First-principles data

WMo3N4 (Fmm2) by GGA-PBEsol -> a-axis length 5.679 Å, unit cell dimension b 5.693 Å, unit-cell edge length c 9.866 Å, density 10.99 g/cm^3, nearest-neighbor distance averaged over all atoms 2.156 Å
CdZnSn2O6 (R3), -0.8% biaxial strain in the (0001) plane by GGA-PBE -> a-axis length 5.434 Å, unit-cell edge length c 14.81 Å, density 6.723 g/cm^3, nearest-neighbor distance averaged over all atoms 2.081 Å, minimum first-shell distance around Zn 2.070 Å, longest Zn bond length in the first coordination shell 2.070 Å
Sn3SiO8 (R-3), -1% biaxial strain in the (0001) plane by GGA-PBEsol -> a-axis length 6.838 Å, unit-cell edge length c 8.865 Å, density 7.107 g/cm^3, nearest-neighbor distance averaged over all atoms 1.892 Å, minimum first-shell distance around Si 1.823 Å, longest Si bond length in the first coordination shell 1.823 Å
NiAs3O9 (Cc) by PBE+U -> a-axis length 13.78 Å, unit cell dimension b 6.722 Å, unit-cell edge length c 9.854 Å, cell angle beta (conventional cell) 127.6 °
Nd2Mn3Ga9 (Cmcm) by GGA-PBE -> a-axis length 13.10 Å, unit cell dimension b 7.612 Å, unit-cell edge length c 9.894 Å
InGa2N3 (R3), +1.2% biaxial strain in the (0001) plane by GGA-PBE -> a-axis length 5.856 Å, unit-cell edge length c 16.20 Å, density 6.135 g/cm^3, nearest-neighbor distance averaged over all atoms 2.009 Å, minimum first-shell distance around Ga 1.953 Å, longest Ga bond length in the first coordination shell 2.061 Å
TaNbC2 (R-3m), +2.4% biaxial strain in the (0001) plane by GGA-PBE -> a-axis length 3.244 Å, unit-cell edge length c 15.28 Å, density 10.66 g/cm^3, nearest-neighbor distance averaged over all atoms 2.259 Å, minimum first-shell distance around Ta 2.255 Å, longest Ta bond length in the first coordination shell 2.255 Å
CuFeZr2O6 (R3) by GGA-PBE -> a-axis length 5.410 Å, unit-cell edge length c 14.24 Å, density 5.491 g/cm^3, nearest-neighbor distance averaged over all atoms 2.041 Å
L10 NiFe (P4/mmm), +3% uniaxial strain along [001] by GGA-PBEsol -> a-axis length 2.446 Å, unit-cell edge length c 3.630 Å, density 8.760 g/cm^3, nearest-neighbor distance averaged over all atoms 2.446 Å, minimum first-shell distance around Ni 2.446 Å, longest Ni bond length in the first coordination shell 2.507 Å [observed: unstrained NiFe (tetrataenite, P4/mmm): density = 8.28 g/cm³; unstrained NiFe (tetrataenite, tetraauricupride type, P4/mmm): a = 2.533, c = 3.582 Å (primitive tetragonal cell, Z=1)]
YScPb (I4/mmm), -2.25% biaxial strain in the (001) plane by GGA-PBE -> a-axis length 4.393 Å, unit-cell edge length c 16.53 Å, density 7.104 g/cm^3, nearest-neighbor distance averaged over all atoms 3.126 Å, minimum first-shell distance around Y 3.182 Å, longest Y bond length in the first coordination shell 3.620 Å
YCl3, 2D sheet by GGA-PBEsol -> a-axis length 6.848 Å, nearest-neighbor distance averaged over all atoms 2.626 Å, thickness excluding van der Waals radii 2.976 Å
TaNb3O8 (Cmmm) by r²SCAN -> a-axis length 6.871 Å, unit cell dimension b 6.974 Å, unit-cell edge length c 5.919 Å, density 6.880 g/cm^3, nearest-neighbor distance averaged over all atoms 1.997 Å, minimum first-shell distance around Nb 1.943 Å
TaMo5N6 (C2/m), at 4 GPa by GGA-PBEsol -> a-axis length 12.34 Å, unit cell dimension b 2.834 Å, unit-cell edge length c 7.495 Å, density 10.47 g/cm^3, nearest-neighbor distance averaged over all atoms 2.149 Å, minimum first-shell distance around Ta 2.159 Å
Sn2S3Se (P3m1), +1% biaxial strain in the (0001) plane by PBE+D3(BJ) -> a-axis length 3.743 Å, unit-cell edge length c 11.57 Å, density 4.881 g/cm^3, nearest-neighbor distance averaged over all atoms 2.619 Å, minimum first-shell distance around S 2.600 Å, longest S bond length in the first coordination shell 2.607 Å
Sr4PtO6 (R-3c), +1% uniaxial strain along [1-100] by GGA-PBEsol -> a-axis length 9.760 Å, unit-cell edge length c 11.84 Å, density 6.590 g/cm^3, nearest-neighbor distance averaged over all atoms 2.239 Å, minimum first-shell distance around Sr 2.448 Å, longest Sr bond length in the first coordination shell 2.785 Å [observed: unstrained Sr4PtO6 (K4CdCl6 type, R-3c): a = 9.748, c = 11.879 Å]
HfTi3O8 (C222), +1.5% biaxial strain in the (100) plane by GGA-PBEsol -> a-axis length 5.319 Å, unit cell dimension b 10.00 Å, unit-cell edge length c 5.500 Å, density 5.109 g/cm^3, nearest-neighbor distance averaged over all atoms 1.944 Å, minimum first-shell distance around O 1.916 Å
BiPN2Cl4 (Cm) by PBE+D3(BJ) -> a-axis length 6.620 Å, unit cell dimension b 11.34 Å, unit-cell edge length c 5.337 Å, density 3.397 g/cm^3, nearest-neighbor distance averaged over all atoms 1.978 Å, cell angle beta (conventional cell) 90.97 °
HfTiOs2As2 (Amm2), +1% biaxial strain in the (100) plane by DFT-LDA -> a-axis length 7.510 Å, unit cell dimension b 11.28 Å, unit-cell edge length c 6.494 Å, density 13.71 g/cm^3, nearest-neighbor distance averaged over all atoms 2.530 Å, minimum first-shell distance around As 2.458 Å
Pd5Hg (P3m1), +1% biaxial strain in the (11-20) plane by GGA-PBE -> a-axis length 2.892 Å, unit-cell edge length c 27.52 Å, density 12.34 g/cm^3, nearest-neighbor distance averaged over all atoms 2.795 Å, minimum first-shell distance around Hg 2.844 Å, longest Hg bond length in the first coordination shell 2.914 Å
rhombohedral Sb, -2% uniaxial strain along [11-20] by GGA-PBEsol -> a-axis length 4.335 Å, unit-cell edge length c 11.11 Å, density 6.810 g/cm^3, nearest-neighbor distance averaged over all atoms 2.913 Å, minimum first-shell distance around Sb 2.913 Å, longest Sb bond length in the first coordination shell 3.299 Å [observed: unstrained Sb (R-3m): a = 4.31, c = 11.279 Å (powder, 298 K), density = 6691 kg/m³, or 6.691 g/cm³ (293 K)]
Ta3NbV2N6 (P321) by GGA-PBEsol -> a-axis length 5.102 Å, unit-cell edge length c 5.614 Å, density 10.78 g/cm^3, nearest-neighbor distance averaged over all atoms 2.047 Å, minimum first-shell distance around V 2.096 Å, longest V bond length in the first coordination shell 2.108 Å
GaBNAs (P-6m2), -1% uniaxial strain along [11-20] by PBE+D3(BJ) -> a-axis length 3.294 Å, unit-cell edge length c 6.779 Å, density 4.446 g/cm^3, nearest-neighbor distance averaged over all atoms 1.894 Å, minimum first-shell distance around B 1.893 Å, longest B bond length in the first coordination shell 1.900 Å
Rb2AgMnF6 (Fm-3m), +0.8% uniaxial strain along [111] by GGA-PBEsol -> a-axis length 8.581 Å, density 4.707 g/cm^3, nearest-neighbor distance averaged over all atoms 2.200 Å, minimum first-shell distance around Rb 3.030 Å, longest Rb bond length in the first coordination shell 3.060 Å, average lateral strain -0.304 %
Fe6Co (C2/m), -1% uniaxial strain along [001] by GGA-PBE -> a-axis length 16.38 Å, unit cell dimension b 4.030 Å, unit-cell edge length c 2.437 Å, density 8.175 g/cm^3, nearest-neighbor distance averaged over all atoms 2.437 Å, minimum first-shell distance around Co 2.437 Å